Compound & Symmetry & Case & Theory & Remark & Result & experimental value \\
\hline
In2AsP & P4/mmm & 1 + 1 superlattice & PBEsol & - & volume 21.5 Å³/atom & - \\
Ti₂TaVN₂ & P4mm, #99 & - & r²SCAN & - & energy of formation -1.29 eV/atom & - \\
Mo₃Rh & Pm-3n, #223 & - & HSE06 & - & theoretical band gap 0.00 eV & - \\
Nb₅Mn & Cmmm, #65 & - & LDA & doubtful: it includes the strain energy of another functional's geometry & energy of formation 0.02 eV/atom & - \\
CrNi₃ & P4/mmm, #123 & - & GAM & - & theoretical band gap 0.00 eV & - \\
TaNbV₄ & F-43m, #216 & - & SevenNet-l3i5 (machine-learned potential) & - & Poisson's ratio (Hill average) 0.424; longitudinal speed of sound in a polycrystal 5.284 km/s; transverse speed of sound in a polycrystal 1.922 km/s; elastic Debye temperature 261.8 K & - \\
Mg₂ZrTiO₆ & R3, #146 & m/n superlattice, m = 1, n = 1 & r²SCAN & - & density 4.356 g/cm³; mean distance to the nearest neighbour 1.970 Å; lattice constant a 5.175 Å; lattice constant c 13.99 Å; mean distance from Ti to its 3 nearest neighbours 1.893 Å; mean distance from Zr to its 3 nearest neighbours 2.009 Å & - \\
MoP & P6₃/mmc, #194 & - & vdW-DF2 & - & theoretical band gap 0.00 eV & MoP (P-6m2): band gap 0 eV (a metal, no gap) \\
V₂FeRu & P4/mmm, #123 & m/n superlattice, m = 1, n = 1 & PET-OMat-S (machine-learned potential) & - & shear modulus (Hill average) 75.55 GPa; Young's modulus (Hill average) 203.5 GPa; Poisson's ratio (Hill average) 0.347; longitudinal speed of sound in a polycrystal 6.219 km/s; transverse speed of sound in a polycrystal 3.013 km/s; elastic Debye temperature 429.7 K & - \\
alpha-YC₂ & - & - & PET-OMat-S (machine-learned potential) & - & volume 14.0 Å³/atom & volume 13.95 Å³/atom (diffraction) \\
YLuNi₄Sb₂ & P-3m1, #164 & m/n superlattice, m = 2, n = 2 & r²SCAN & - & density of states within about 0.4 eV of the Fermi level 0.593 states/eV per atom & - \\
Hf₂Zr₄Pt₃Rh₃ & Pmmm, #47 & m/n superlattice, m = 1, n = 1 & r²SCAN & - & density of states within about 0.4 eV of the Fermi level 0.463 states/eV per atom & - \\